Simulation summary

| compound | space group | case | method | remark | result | measured |
|---|---|---|---|---|---|---|
| CaV2O6 | C2/m | - | HSE06+BSE | - | binding energy of the lowest direct exciton 1.802 eV; energy of the lowest bright exciton 2.708 eV; refractive index at 589 nm with excitons 2.131 | - |
| W2Co3Al | Cmmm | - | r²SCAN+SOC | - | volume 12 Å³ per atom | - |
| CdZnTe2 | Pmc21, no. 26 | - | r2SCAN meta-GGA | - | volume 32 Å³ per atom | - |
| ScTiAg4 | P4/mmm | - | r2SCAN meta-GGA | - | volume 18 Å³ per atom | - |
| SrGeP2 | I-42d, no. 122 | - | DFT (PBEsol) | doubtful | mean electronic relative permittivity 10.95; long-wavelength refractive index (mean over directions) 3.309 | - |
| chalcopyrite CdSiP2 | - | - | DFT (PBEsol) | doubtful: two programs disagree under PBEsol | lattice thermal conductivity along the c axis at 300 K 12.20 W/(m K) | thermal conductivity 13.6 W/(m K) (295 K) |
| Sc6TeS12 | R-3, no. 148 | - | PET-OMat-S (machine-learned potential) | - | lowest optical phonon at the zone centre (negative if imaginary) 85.44 cm⁻¹ | - |
| Mn3HgTe4 | P1, no. 1 | under uniaxial strain of -3% in the [010] direction | r2SCAN meta-GGA | - | volume 32 Å³ per atom | - |
| Cs2Y2S3Te | P3m1, no. 156 | - | r2SCAN meta-GGA | - | hole mass (harmonic mean over directions) 0.500 m_e | - |
| Y3Cu2PdIn3 | P-62m, no. 189 | - | optB88-vdW | - | computed band gap 0.0 eV | - |
| RbRhTe2 | P-3m1 | - | LAK | - | hole mass (harmonic mean over directions) 0.591 m_e | - |
| In5P3AsSb | Cm, no. 8 | +2.25% (001) biaxial strain | GW (G0W0 from HSE06) | - | computed smallest direct gap 0.569 eV | - |
| LaWN3 | P21/m, no. 11 | - | PET-OMAD-S (machine-learned potential) | doubtful: it relaxed to a cell whose proportions differ from the given one's by over 8% | volume 18 Å³ per atom | - |
| TaVIr6Al4 | I4/mmm, no. 139 | - | SOGGA | - | density of states within about 0.4 eV of the Fermi level 0.372 states/eV per atom; shear modulus (Hill average) 148.1 GPa; Young's modulus (Hill average) 376.1 GPa; Poisson's ratio (Hill average) 0.270; longitudinal speed of sound in a polycrystal 5.581 km/s; transverse speed of sound in a polycrystal 3.133 km/s | - |
| Ti2ZnN | P63/mmc, no. 194 | - | AM05 | - | density of states within about 0.2 eV of the Fermi level 0.550 states/eV per atom | - |
| Zr2As | I4/mmm, no. 139 | under uniaxial strain of -2% in the [001] direction | PBEsol+SOC | - | density of states within about 0.2 eV of the Fermi level 0.623 states/eV per atom | - |